Computed values

- GaMg3N [Pm-3m]: SevenNet-0 (machine-learned potential) polycrystalline longitudinal sound velocity 5.097 km/s, speed of sound (shear waves, polycrystal) 2.514 km/s, θD from elastic constants 330.6 K
- Al2ScYN4 [P2/m], -1.5% equibiaxial strain in (001): SevenNet-0 (machine-learned potential) strain-induced change in total energy 6.619 meV per atom, half-trace of the in-plane stress tensor (compression negative) -6.603 GPa
- zincblende indium monoantimonide [F-43m], [111] axis strained uniaxially by -1.6%: DFT-PBEsol V/N 34.4 Å³ per atom [experiment: unstrained InSb (F-43m): volume 33.98 Å³/atom (diffraction)]
- GaAgLu2 [P4/mmm], at a pressure of 6 GPa: DFT-PBEsol lattice parameter a 3.334 angstrom, lattice parameter c 7.050 angstrom, density 11.18 g/cc, average nearest-neighbor distance 2.935 angstrom, average distance from the Lu site to its 14 nearest neighbors 3.138 angstrom